Calculated properties

With DFT-PBEsol, we obtain for SnSi₃ (#115) ([100] axis strained uniaxially by +3%) a volume of 23.5 Å³/atom.
Calculations on Sr₂Mg₂Ag₂Si₃Ge (#5) with DFT-PBEsol yield a volume of 20.7 Å³/atom.
With DFT (LDA), we obtain for SiBiS₃ (#162) a volume of 23.0 Å³/atom.
Calculations on Sn5Si2C (P3m1) (at 2 GPa) with GFN1-xTB (tight binding) yield a volume of 24.0 Å³/atom.
With DFT-r2SCAN, we obtain for Zr₂O (#162) a volume of 15.9 Å³/atom.
Calculations on CaLaPd₂As₂ (#164) ([112̄0] axis strained uniaxially by +2.4%) with DFT-HSE06 yield a volume of 22.0 Å³/atom.
With DFT-PBEsol, we obtain for Sc₇GaN₈ (#123) a volume of 11.0 Å³/atom.
Calculations on Ta₃Nb₅Pt₂ (#38) with SCAN+rVV10 yield a volume of 17.0 Å³/atom.
Calculations on Pt₃RhCu₂Al₆ (#107) (ε_biax = +2% in the (001) plane) with r2SCAN+D3(BJ) yield a volume of 13.8 Å³/atom.
Calculations on Li2ZnCl2Br2 (Cmmm) with PET-MAD-S 1.6 (machine-learned potential) yield a volume of 20.9 Å³/atom.
With SevenNet-l3i5 (machine-learned potential), we obtain for Ca2ZnNi2 (Immm) (-0.8% biaxial strain in the (100) plane) a volume of 19.1 Å³/atom.
With r2SCAN+D3(BJ), we obtain for CdI2-type SiS₂ (#164) (under an applied pressure of 1.5 GPa) a volume of 17.4 Å³/atom. In experiments on SiS2 (I-42d) at ambient pressure, the volume is 21.34 Å³/atom (diffraction).
Calculations on Ruddlesden–Popper NaLaTiO₄ with DFT-r2SCAN yield a volume of 13.2 Å³/atom.
With DFT-PBEsol, we obtain for α-quartz SiO₂ (#154) ([0001] axis strained uniaxially by +1%) a volume of 12.9 Å³/atom. When unstrained SiO2 (P3221) is measured, the volume is 12.56 Å³/atom (diffraction).
With PET-OMAD-S (machine-learned potential), we obtain for In₅GaS₈ (#82) ([110] axis strained uniaxially by -2%) (remark: doubtful: this method may have relaxed the cell to another structure than the given one) a volume of 22.9 Å³/atom.
Calculations on NaCl-type NaBr ([110] axis strained uniaxially by +1%) with DFT-r2SCAN yield a volume of 26.2 Å³/atom. In the lab, unstrained NaBr (Fm-3m) shows a volume of 26.65 Å³/atom (305 K, diffraction).
Calculations on Ba2OsBiO6 (R-3) (+1.5% uniaxial strain along [1-100]) with DFT-PBEsol (remark: not the ground state) yield a volume of 15.2 Å³/atom.
With DFT-r2SCAN, we obtain for KGeBi (R3m) a volume of 34.1 Å³/atom.
With r2SCAN+rVV10, we obtain for V5Pd (Cmmm) (-0.75% uniaxial strain along [001]) a volume of 13.3 Å³/atom.
With PET-OMAD-S (machine-learned potential), we obtain for Al₃N₂As (#156) a volume of 13.8 Å³/atom.
Calculations on InGaBP₃ (#156) ([0001] axis strained uniaxially by -1%) with DFT-PBEsol yield a volume of 18.7 Å³/atom.
With PET-OMat-S (machine-learned potential), we obtain for In4AlN3Sb2 (Cm) a volume of 21.8 Å³/atom.
With optB86b-vdW, we obtain for PdTeSe (#11) a volume of 22.2 Å³/atom.
Calculations on AlB₃N₄ (#215) ([111] axis strained uniaxially by +3%) with DFT (LDA) yield a volume of 7.0 Å³/atom.
Calculations on ZnIn₄As₄Se (#160) with DFT-r2SCAN yield a volume of 27.5 Å³/atom.
Calculations on HgMg₂SSe₂ (#156) with DFT-HSE06 yield a volume of 26.1 Å³/atom.
Calculations on LaTe2 (C2/m) with DFT (LDA) yield a volume of 34.7 Å³/atom. In experiments on LaTe2 (P4/nmm), the volume is 31.74 Å³/atom (diffraction).
Calculations on Ti₂HfC (#194) with PET-OMAD-S (machine-learned potential) yield a volume of 15.0 Å³/atom.
Calculations on Pt2Mo-type MoNi₂ with HISS yield a volume of 11.7 Å³/atom.
Calculations on CaIrSn (#129) with DFT-PBEsol yield a volume of 22.5 Å³/atom.
With DFT-PBEsol, we obtain for KZrAsO₅ (#15) a volume of 14.5 Å³/atom.
Calculations on Ge2ZrTiO8 (Imm2) with CHGNet 0.3.0 (machine-learned potential) yield a volume of 10.9 Å³/atom.